Calculated properties

WC gives 2H-SeZn (remark: doubtful: it includes the strain energy of another functional's geometry) a relative energy vs. the sphalerite-type polymorph of 4.50 meV atom⁻¹.
DFT (r2SCAN) predicts that AsGa3NP in P3m1 has a heat of formation of -0.3 eV atom⁻¹.
PBE+D3(BJ) predicts that ReS3SeTi in P3m1 has an electronic DOS in a window of about ±0.2 eV centered on the Fermi energy of 0.638 states/eV per atom.
DFT (PBEsol) predicts that AlGaIn2P4 in P-4m2 ((001)-plane biaxial strain: +1%, cell clamped out of plane) has a direction-averaged hole mass m_h (harmonic mean) of 0.198 m₀, a strain energy of 2.243 meV atom⁻¹ and a mean in-plane stress (negative in compression) of 1.616 GPa.
PET-OMAD-S (machine-learned potential) gives RuO2 in P42/mnm (+1% biaxial strain in the (001) plane) an atomic volume of 10 Å³/atom. Experimentally, unstrained RuO2 (P42/mnm) has a volume of 10.45 Å³/atom (diffraction).
WC gives a sheet of FeCrO4 a net magnetic moment μ of 0.7 μB/atom.
optB86b-vdW gives Cu2LiZn in P4/mmm a heat of formation of -0.1 eV atom⁻¹.
GFN1-xTB (tight binding) predicts that NbS7SeW3 in P3m1 (+2% [1-100] uniaxial strain, lateral dimensions fixed) has a calculated E_gap of 0.0 eV.
PW91 predicts that a 2D form of HfTe2 has a work function of 4.8 eV.
DFT (PBE) gives L12 Ni3Pt in Pm-3m a net magnetic moment μ of 0.6 μB/atom. When it is measured, the saturation moment per atom is 0.415 μB (Cu3Au type, 0 K, ordered state).
HSE06@PBE gives a 2D form of Br4CdHg (in-plane uniaxial ε = +1.6%, ⊥ shortest lattice translation) an IP of 7.8 eV.
DFT (PBE) gives cubic SrTiO3 in Pm-3m an electron effective mass m* of 0.58 m₀. When SrTiO3 (Pm-3m) is measured, the electron mass is 1.8 mₑ (roughly, a density-of-states mass, at light doping, below 9 K, from the electronic specific heat, on Nb-doped single crystals).